## InGa6N7 (space group R3m)
PET-OMAD-S+D3(BJ) (machine-learned potential) results
C44: 74.27 GPa
VRH Poisson's ratio: 0.285
Vickers hardness H_V from an empirical formula: 13.38 GPa
polycrystalline P-wave velocity: 6.799 km/s
transverse acoustic velocity v_T in polycrystalline form: 3.726 km/s
Debye temperature (elastic): 544.3 K

## W2B (space group I4/mcm), at 9 GPa
HISS+SOC results
atomic volume: 11.8 Å3/atom
lab value: W2B (I4/mcm) at ambient pressure: volume = 12.26 Å³/atom (diffraction)

## Zn3PbTe4 (space group P-43m)
WC results
lowest ω_opt(Γ) (< 0 if imaginary): 30.31 cm-1

## cubic ZrO₂ (space group #225)
DD-r2SCANH results
calculated minimum direct energy gap: 5.858 eV
lab value: ZrO2 (monoclinic, P21/c): smallest direct gap = 5.3 eV (electron energy loss spectroscopy)

## Zr2TaCu3 (space group P4/mmm)
EAM (force field) results
lowest ω_opt(Γ) (< 0 if imaginary): 86.48 cm-1

## Fe₂LaSi₂N (space group #65)
r²SCAN results
remark: not the ground state
net magnetization: 0.00 Bohr magnetons per atom

## SnSiO₄ (space group #9), shear strain of +4.5% between the [001] and [010] directions
r²SCAN results
avg. NN distance r_NN: 1.671 Å
minimum first-shell coordination distance d_min of O: 1.602 Å
longest O bond length in the first coordination shell: 1.643 Å

## LiYO₂ (space group #194)
r²SCAN results
conduction-band effective mass: 0.53 m_e